Formula	Space group	Case	experiment	Functional	Remark	Result
2H-WSe2	P63/mmc	[11-20] axis strained uniaxially by -1.5%	unstrained WSe2 (2H, P63/mmc): smallest direct gap 1.78 eV (single crystal, 117 K, A exciton series limit, n = 2 to 5, thickness above 200 nm, exciton absorption series)	MS-PBEl	-	theoretical smallest direct gap 1.585 eV
ZnCdMg2Te4	R3m	-	-	r²SCAN	-	density of states within about 0.2 eV of the Fermi level 0.242 states/eV per atom
InS	Pnnm	biaxially strained by -3% in the (010) plane	-	PBEsol	doubtful: it relaxed to a cell whose proportions differ from the given one's by over 8%	energy relative to the unstrained cell 8.026 meV/atom; mean in-plane stress, positive in tension -1.884 GPa
Ti2TaSn	Cmcm	-	-	HSE06	without LO-TO splitting	highest zone-center phonon frequency 298 cm-1
SnAl7Pt4	P-43m	-	-	TPSS	doubtful: it includes the strain energy of another functional's geometry	formation energy -0.74 eV/atom
arsenopyrite-type FeAsTe	-	-	-	PBEsol	-	formation energy -0.34 eV/atom
BaMnSO	P21/m	on the lattice of BaCoSO	-	HSE06	doubtful: two programs disagree under PBEsol	largest spin moment on one atom 4.019 μB
InPt2TiCa	I-4m2	-	-	HISS	-	density of states within about 0.2 eV of the Fermi level 0.697 states/eV per atom; elastic constant C11 100.9 GPa; elastic constant C12 116.6 GPa; elastic constant C13 104.6 GPa; elastic constant C33 195.9 GPa; elastic constant C44 17.05 GPa
PbCdP2	I-42d	-	-	HISS	-	theoretical smallest direct gap 0.365 eV
HgTl2SnBr4	C2/m	-	-	PET-MAD-S 1.6 (machine-learned potential)	-	volume 33.8 Å³/atom
Ni2BaAs2	P-3m1	-	Ni2BaAs2 (I4/mmm): plasma energy 4.67 eV (single crystal, in the basal plane, 300 K, reflectance)	PBEsol	-	elastic constant C33 151.0 GPa; elastic constant C44 40.68 GPa; Drude plasma energy (mean over directions) 4.463 eV; Drude plasma energy (in the basal plane) 4.659 eV; Drude plasma energy (along c) 4.043 eV; resistivity times mean free path, ρλ (mean over directions) 13.21 10⁻¹⁶ Ω m²
AuNaK2O	P4/mmm	-	-	SOGGA11	-	bulk modulus 15 GPa
Al2Ga2In3P7	R3m	-	-	TASK	-	theoretical band gap 1.94 eV
Sc3In3TiSe8	R-3m	-	-	r²SCAN	-	volume 26.0 Å³/atom
TiMoSi	Fmmm	-	-	PBEsol	-	longitudinal speed of sound in a polycrystal 7.405 km/s; transverse speed of sound in a polycrystal 4.238 km/s; elastic Debye temperature 574.2 K
Lu2Ba2O5	Ima2	-	-	HSE06	-	theoretical band gap 3.88 eV
RhRbSe2	R-3m	-	-	DD-r²SCANH	-	theoretical band gap 1.56 eV
GaSb	-	-	a = 6.094 Å (cubic, 298 K), density 5.61 g/cm³ (cubic)	r²SCAN	-	lattice constant a 6.132 Å; density 5.515 g/cm³; mean distance to the nearest neighbour 2.655 Å; shortest distance from Ga to another atom 2.655 Å
LiYBr4	C2/m	-	-	PET-MAD-S 1.6+D3(BJ) (machine-learned potential)	-	bulk modulus 14 GPa
TlAgNa2Br6	R3	-	-	PBEsol	doubtful	hole mass (harmonic mean over directions) 1.051 m_e
NaMoCl6	R-3	+1% uniaxial strain along [0001]	-	PBEsol	-	density of states within about 0.2 eV of the Fermi level 0.678 states/eV per atom; spin polarisation near the Fermi level 99.41 %; largest spin moment on one atom 0.729 μB; energy relative to the unstrained cell 0.129 meV/atom; uniaxial stress, positive in tension 0.165 GPa
Sc3As2S	Immm	biaxially strained by -2% in the (100) plane	-	MS0	-	energy relative to the unstrained cell 11.51 meV/atom; mean in-plane stress, positive in tension -4.226 GPa
Rb2NaAgTiSe4	C222	at 2 GPa	-	LDA	-	volume 26.8 Å³/atom
MgAgScTe3	Cm	-	-	PBEsol	doubtful	hole mass (harmonic mean over directions) 0.928 m_e